Simulation summary

Crystal  Symmetry  Case  expt.  Method  Remark  Result
La2Sn2S3OCl2  Pm, no. 6  -  -  MACE-MPA-0 (machine-learned potential)  without LO-TO splitting  top optical phonon 399 cm⁻¹
In3AlAs2Sb2  P3m1  at 6 GPa  -  HISS+SOC  -  calculated smallest direct gap 0.448 eV
B2Al4N5P  P3m1  -  -  r2SCAN  -  energy of formation -0.85 eV per atom
HfOsCoGa  F-43m, no. 216  -  -  r2SCAN  -  density 14.22 g/cm³; mean distance to the nearest neighbour 2.662 Å; lattice constant a 6.148 Å; mean distance from the Os site to its 8 nearest neighbours 2.662 Å
KAl2NbO6  R3, no. 146  -  -  PBEsol  without LO-TO splitting  top optical phonon 764 cm⁻¹
CaVO2H  P4/mmm, no. 123  -  -  HSE06  not the ground state; doubtful  energy of formation -1.98 eV per atom
2H-AlP  -  biaxial ε∥ = -1%, (0001) plane  -  PBEsol  -  volume 20.1 Å³ per atom
GaAlP2  P-4m2, no. 115  biaxial ε∥ = -1.6%, (110) plane  -  r2SCAN  without LO-TO splitting  top optical phonon 467 cm⁻¹
ZnCd2C3N6  C2/m, no. 12  at 16 GPa  -  HSE06  -  calculated band gap 3.40 eV
Mg3Te2S  Cc, no. 9  (001) biaxial strain, ε∥ = +1.5%, ε⊥ = 0  -  r2SCAN  -  static permittivity 7.4
BaSrMg4Ag6  P6/mmm, no. 191  -  -  r2SCAN  -  density 5.742 g/cm³; mean distance to the nearest neighbour 2.926 Å; lattice constant a 6.037 Å; lattice constant c 8.883 Å; mean distance from Sr to its 18 nearest neighbours 3.652 Å; mean distance from Ba to its 18 nearest neighbours 3.668 Å
HfTeH2  I4mm  -  -  HSE06  -  calculated band gap 1.03 eV
MoAu2Cu  P4mm, no. 99  -  -  SevenNet-l3i5 (machine-learned potential)  without LO-TO splitting  top optical phonon 218 cm⁻¹
beta-Si3N4  -  applied [0001]–[11-20] shear of +2.25%  -  PET-OMAD-S (machine-learned potential)  -  energy relative to the unstrained cell 1.444 meV/atom; shear stress 2.074 GPa
TaNb3Se2  P4mm, no. 99  -  -  r²SCAN+D3(BJ)  without LO-TO splitting  top optical phonon 256 cm⁻¹
beta-Sn  I41/amd  +2.4% biaxial strain in the (100) plane  unstrained Sn (β (white), I41/amd): density = 7290 kg/m³ (293 K); unstrained Sn (β, I41/amd): a = 5.83, c = 3.18 Å  r2SCAN  -  lattice constant c 3.272 Å; density 7.037 g/cm³; mean distance to the nearest neighbour 3.051 Å; shortest distance from Sn to its first shell of neighbours 3.051 Å; longest distance from Sn to its first shell of neighbours 3.272 Å; strain normal to the (100) plane -3.086 %
Zr3SeS5  R3  +0.5% biaxial strain in the (0001) plane  -  r²SCAN+D3(BJ)  -  volume 23.4 Å³ per atom
MgScCu  I4mm, no. 107  -  -  PBEsol  -  lowest optical phonon at the zone centre (negative if imaginary) 177.9 cm⁻¹; resistivity from phonons at 300 K (in the basal plane) 18.00 μΩ cm; resistivity from phonons at 300 K (along c) 21.22 μΩ cm; electron-phonon coupling constant λ 0.410; electrons' mean free path at 300 K 6.054 nm
TaNbBi2  Pmm2  +1% biaxial strain in the (010) plane  -  PBEsol  -  lowest optical phonon at the zone centre (negative if imaginary) 38.56 cm⁻¹
GeSiO4  I4_1md, no. 109  -1% [110] uniaxial strain  -  PBEsol  without LO-TO splitting  top optical phonon 883 cm⁻¹
RbIBr2  R-3m, no. 166  -  -  PBEsol  -  elastic constant C13 5.35 GPa; elastic constant C33 17.22 GPa; elastic constant C44 5.61 GPa; Poisson's ratio (Hill average) 0.321; longitudinal speed of sound in a polycrystal 1.946 km/s; transverse speed of sound in a polycrystal 1.000 km/s
Rh2CuGa  Fm-3m  -  -  HSE06  -  volume 13.1 Å³ per atom
Cu3SbTe3S  R3m, no. 160  -  -  r2SCAN  -  energy of formation -0.12 eV per atom
Y6C3SeS2  C2/m  -  -  r2SCAN  -  density 5.073 g/cm³; mean distance to the nearest neighbour 2.597 Å; lattice constant a 6.475 Å; lattice constant b 11.21 Å; lattice constant c 6.777 Å; β of the conventional cell 108.6 °
NaScCu2Cl6  R-3, no. 148  -  -  HSEsol+SOC  -  bulk modulus 25 GPa
RuPt3  P4/mmm  -  -  WC  doubtful  mean Fermi velocity 3.478 10⁵ m/s
BaAu5  P6/mmm, no. 191  -  -  HSE06  -  density of states within about 0.4 eV of the Fermi level 0.355 states/eV per atom; highest zone-centre vibration of the computed cell 152.8 cm⁻¹
Sr2Se3  I41md  on the lattice of Ba2Se3  -  LDA  -  calculated band gap 0.37 eV
AlN  P4_2/mnm, no. 136  (110) biaxial strain, ε∥ = +2%, ε⊥ = 0  unstrained AlN (phase not stated): band gap = 6.2 eV (298 K, second group's measurement, ±0.1 eV, optical absorption)  B3PW91  -  calculated band gap 5.25 eV
Co2Si  Fm-3m  -  Co2Si (Pnma): volume = 10.89 Å³/atom (diffraction)  r2SCAN  -  volume 11.9 Å³ per atom
GaScIn2N4  Cm, no. 8  -  -  HSE06  -  volume 11.4 Å³ per atom
Pb3O4  Pbam, no. 55  -  Pb3O4 (P42/mbc): volume = 18.20 Å³/atom (293 K, diffraction)  r2SCAN  -  volume 17.0 Å³ per atom